First-principles data

compound; space group; system; measured; functional; remark; result
Ba2FeNiO6; P4/mmm, #123; -; -; PET-OMat-S (machine-learned potential); -; lowest optical phonon frequency at Γ (imaginary shown as negative) 95.54 1/cm
In2GeSiO7; Cm, #8; -; -; MACE-MPA-0 (machine-learned potential); -; volume 12.9 Å³/atom
RbCaInP2; P-4m2, #115; under biaxial strain of -2.4% in the (001) plane; -; MACE-MPA-0 (machine-learned potential); without LO-TO splitting; highest Γ-point phonon frequency 283 1/cm
CsCl-type RuHf; -; -; -; PBE; -; bulk elastic modulus 199 GPa
In2AlGaO6; Cm, #8; -; -; r2SCAN; -; calculated direct gap Eg,dir 2.018 eV
Zn2GaAl3O8; Cm; +1.5% biaxial strain in the (001) plane, other dimensions held; -; PBE; -; effective mass of electrons 0.28 m₀
PrFe2GaBi; I4mm, #107; -; -; SCAN; 4f levels left out; calculated Eg 0.00 eV
ordered ZnS0.5Se0.5; P-4m2, #115; under biaxial strain of +1% in the (001) plane; -; CHGNet 0.3.0+D3(BJ) (machine-learned potential); -; "energy relative to the unstrained structure 0.406 meV/atom; mean biaxial stress (tension positive) 0.386 GPa"
ZrV3C4; R-3m, #166; -; -; PET-MAD-S 1.6 (machine-learned potential); -; formation energy from the elements -0.64 eV/atom
SnSe; Fm-3m, #225; in the GeSe lattice; unstrained SnSe (orthorhombic Pnma layered): band gap = 0.86 eV (300 K, earlier reports); r2SCAN; -; calculated Eg 0.00 eV
MnCoNi6; Pmm2, #25; -; -; MACE-MPA-0 (machine-learned potential); -; lowest optical phonon frequency at Γ (imaginary shown as negative) 126.6 1/cm
BaAg2ZrTe4; Cmm2, #35; -0.5% [010] uniaxial strain; -; B3LYP; -; calculated direct gap Eg,dir 2.675 eV
NiSnSb2; R3m; -; -; PBEsol; -; "density of electronic states g(E) within roughly 0.2 eV on either side of the Fermi level 0.658 states/eV per atom; avg. Fermi velocity vF 5.460 10⁵ m/s"
YLuAl2O6; P-3m1, #164; under biaxial strain of -1.6% in the (0001) plane; -; PBE; -; "lattice parameter along the a axis 3.375 Å; c-axis lattice parameter 11.68 Å; crystal density 5.966 g/cc; mean nearest-neighbour distance 1.942 Å; shortest Lu–X distance (X in the first shell) 2.208 Å; longest Lu bond length in the first coordination shell 2.208 Å"
InTe; P-6m2; -; InTe (I4/mcm): formation enthalpy = -71.2 kJ/mol (298.15 K, direct synthesis in a calorimetric bomb); PET-OMat-S+D3(BJ) (machine-learned potential); -; formation energy from the elements -0.29 eV/atom
SnO; -; sheet, +1% uniaxial strain along a shortest lattice vector; -; r2SCAN; -; calculated direct gap Eg,dir 3.652 eV
PbSnO2; Cmc21, #36; -; -; rVV10; -; effective mass of electrons 0.28 m₀
Mg4PTe2Br; Pmm2; -; -; PBEsol; -; volume 30.9 Å³/atom
Ge2SiC; R3m, #160; -; -; rev-vdW-DF2; -; calculated Eg 0.00 eV
NaAu3Se2; P-3m1, #164; -; -; PBEsol+D3(BJ); -; volume 23.1 Å³/atom
SrZr3O6; P4/mmm, #123; -; -; MACE-MPA-0 (machine-learned potential); -; volume 14.5 Å³/atom
Sr3CaNi2O6; Cm, #8; -; -; r2SCAN; -; maximum local spin moment 1.520 Bohr magnetons
ordered Si0.5Ge2.5N4; Pm, #6; under biaxial strain of -2% in the (010) plane; -; PBEsol; -; mean biaxial stress (tension positive) -8.828 GPa
ordered Ge0.375Si0.625; Amm2, #38; +4.5% biaxial strain parallel to (001), zero out-of-plane strain; -; Tersoff (force field); without LO-TO splitting; highest Γ-point phonon frequency 445 1/cm